Simulation summary

PBEsol run on Cu₂GaAlO₄ (copper gallium aluminum oxide) in P3̄m1, (101̄0) face, t_film = 10.1 Å finished: E_surf = 0.90 J/m^2
PBEsol run on SrGaAl₂As (strontium gallium aluminum arsenide) in P3m1, (112̄0) face, t_film = 6.4 Å finished: E_vac − EF = 3.77 eV
PBE run on Hf-Zr-Zn compound HfZrZn in I4mm, (110) face, t_film = 4.5 Å finished: E_vac − EF = 4.21 eV
r²SCAN run on HfTa2Si6 in C222 finished: near-Fermi-level density of states (DOS, window half-width ≈ 0.4 eV) = 0.227 states/eV per atom
PBE run on monoclinic cobalt monogermanide(110) slab in C2/m, t_film = 7.1 Å finished: E_vac − EF = 4.66 eV
LDA run on In₂GaAs₂Sb(010) slab in Imm2, t_film = 19.3 Å (remark: doubtful: it includes the strain energy of another functional's geometry) finished: E_surf = 0.69 J/m^2
PBEsol run on GaAlN₂ (gallium aluminum nitride) in Pmn2₁, (100) face, t_film = 7.9 Å finished: E_vac − E_VBM = 5.79 eV
PET-OMat-S (machine-learned potential) run on Sn₂GeSeTe₂(112̄0) slab in P3m1, t_film = 4.3 Å finished: E_surf = 0.15 J/m^2
PBEsol run on Sc₂InGaO₆ (scandium indium gallium oxide) in P3̄m1, (101̄0) face, t_film = 11.7 Å finished: conduction band minimum below the vacuum level = 3.40 eV
HSE06 run on BaSc₂B₂O₇ in R32 finished: computed bandgap energy = 5.79 eV
PW91 run on Ti₂HfCN₂ in I4/mmm, Pb_{Ti}, 1-in-10 replacement finished: near-Fermi-level density of states (DOS, window half-width ≈ 0.4 eV) = 0.362 states/eV per atom
PBE run on δ-WN in P-6m2, (11-20) surface, 7.2 Å film finished: mean nearest-neighbour (NN) spacing = 2.139 Å, extent of the slab's atomic coordinates along the surface normal = 5.595 Å, min. internuclear distance = 2.100 Å
r²SCAN run on ruthenia in P4₂/mnm finished: near-Fermi-level density of states (DOS, window half-width ≈ 0.2 eV) = 0.509 states/eV per atom
PW91 run on rock salt magnesium monoxide(001) slab, t_film = 8.3 Å finished: E_surf = 0.90 J/m^2 [experiment: surface energy 1.2 J/m² (rock-salt, (001) face)]
PBEsol run on Ir4In5Ga3 in P-43m finished: near-Fermi-level density of states (DOS, window half-width ≈ 0.4 eV) = 0.474 states/eV per atom
r2SCAN+D4 run on InGa3Se3S in P3m1, neutral Ga vacancy (next to 1 Ga and 3 S), under +2% of biaxial strain in the (0001) plane (on the ordered crystal's own axes), 32-atom cell, from the pure elements (remark: doubtful: it includes the strain energy of another functional's geometry) finished: formation energy E_f = 3.01 eV
PBEsol run on Li₃LaCSe(112̄0) slab in P3m1, t_film = 6.1 Å finished: conduction band minimum below the vacuum level = 2.25 eV
r²SCAN run on Nb2C, (10-10) film, about 11 Å thick finished: E_vac − EF = 3.28 eV
PBEsol run on Ti₂WVO₈ (titanium tungsten vanadium oxide) in Cm finished: near-Fermi-level density of states (DOS, window half-width ≈ 0.4 eV) = 0.400 states/eV per atom, degree of spin polarisation around EF = 45.78 %, maximum site-projected spin moment = 1.315 μB
PET-OMAD-S (machine-learned potential) run on In₂Ga₄P₃As₃ in Cm finished: volume = 23.1 Å3/atom
PBE run on yttrium monoaluminate in R3̄c finished: volume = 10.3 Å3/atom [experiment: YAlO3 (P63/mmc): volume 12.34 Å³/atom (diffraction)]
SevenNet-l3i5+D3(BJ) (machine-learned potential) run on zinc zirconate in R3c finished: bulk modulus = 158 GPa
PET-MAD-S 1.6 (machine-learned potential) run on SnSiGe₂(112̄0) slab in R3m, H-terminated 6.3 Å slab finished: E_surf with the bulk solid and H₂ molecules as reference states = 0.346 J/m^2
WC run on rock salt gallium mononitride in Fm3̄m, V_{Ga}⁰, 32 atoms/cell (remark: doubtful: the moment doesn't fit the electron count, so bands are partly filled on this k-mesh) finished: computed maximum bandgap in the neighbourhood of the Fermi energy = 0.233 eV, computed energy gap between occupied and unoccupied states = 0.000 eV [experiment: undoped GaN (P63mc): band gap 3.39 eV (300 K)]